rhombohedral Pb2ZrNbO6 [R3m] was studied in SevenNet-l3i5 (machine-learned potential), where its E_form equals -2.16 eV/atom. Within DFT-PBEsol, Ba5SrO2Se4 [C2/m] is found to have a mean atomic volume of 29.5 Å³ per atom. rhombohedral CdInSbSe [R3m] was studied in PET-OMAD-S (machine-learned potential), where its lowest zone-center optical phonon frequency (negative if imaginary) equals 37.64 1/cm, its lattice thermal conductivity at 300 K, averaged over x, y and z equals 5.876 W m-1 K-1, its lattice contribution to the thermal conductivity normal to the c axis at 300 K equals 5.721 W m-1 K-1, its κ_ph ∥ c at 300 K equals 6.185 W m-1 K-1 and its direction-averaged lattice contribution to the thermal conductivity at 300 K with every element isotopically pure equals 5.927 W m-1 K-1. Mg2RhAlIn2 [C2/m] was studied in hybrid DFT (HSE06), where its calculated energy gap equals 0.00 eV. Within r2SCAN+rVV10, cubic GeTe [Fm-3m] is found to have a maximum phonon frequency at Γ (simulation cell) of 86.70 1/cm. hexagonal LiO [P63/mmc] (+1% biaxial strain in the (11-20) plane) was studied in BEEF-vdW, where its strain energy per atom equals 0.577 meV per atom and its mean in-plane stress (negative in compression) equals 1.612 GPa. Within DFT-PBEsol, tetragonal NbTiN [P4/nmm] is found to have a ρλ perpendicular to the c-axis of 8.889 10⁻¹⁶ Ω m², a ρλ along the c-axis of 82.44 10⁻¹⁶ Ω m², a ν_VRH of 0.309, an isotropic aggregate V_P of 7.088 km/s, a shear sound speed (polycrystalline) of 3.729 km/s and a Θ_D (elastic) of 531.9 K. Within hybrid DFT (HSE06), D022 VNi3 [I4/mmm] (+0.8% [001] uniaxial strain) is found to have a mean atomic volume of 10.8 Å³ per atom. In the lab, unstrained VNi3 (I4/mmm) shows a volume of 11.31 Å³/atom (diffraction). Pt5S3Se5Te2 [P3m1] was studied in r2SCAN+D3(BJ), where its a-axis length equals 3.731 Å, its unit-cell edge length c equals 26.28 Å, its D_calc equals 9.025 g cm⁻³, its nearest-neighbor distance averaged over all atoms equals 2.504 Å, its d_min(S–first shell) equals 2.444 Å and its maximum first-shell S–neighbour separation r_max equals 2.445 Å. orthorhombic Sc2S2Te [Immm] (under biaxial strain of +1.5% in the (100) plane) was studied in PBEsol0, where its calculated energy gap equals 2.14 eV. Within r2SCAN+D4, tetragonal Ag5BrI4 [I4/mmm] (under biaxial strain of +1% in the (110) plane) is found to have a strain energy per atom of 1.071 meV per atom and a mean in-plane stress (negative in compression) of 0.606 GPa. Within DFT (LDA), wurtzite InAs is found to have a mean atomic volume of 27.2 Å³ per atom. When InAs (F-43m) is measured, the volume is 27.79 Å³/atom (diffraction). hexagonal Sc4InGaN2 [P-6m2] was studied in PET-OMat-S (machine-learned potential), where its lowest zone-center optical phonon frequency (negative if imaginary) equals 66.17 1/cm. Within r2SCAN+D3(BJ), hexagonal MgRh5 [P-62m] (under biaxial strain of +1% in the (0001) plane) is found to have an electronic density of states near the Fermi level (within about 0.2 eV) of 1.103 states/eV per atom, a strain energy per atom of 3.465 meV per atom and a mean in-plane stress (negative in compression) of 3.987 GPa. rhombohedral Sc2Co3Ga [R-3m] (uniaxial ε_[1-100] = +1%, ε_⊥ = 0) was studied in DFT (r2SCAN) (remark: without LO-TO splitting), where its ω_max(Γ) equals 337 1/cm. Within DFT (LDA), tetragonal Cd2ZnS2Te [I-4m2] is found to have a mean atomic volume of 25.0 Å³ per atom.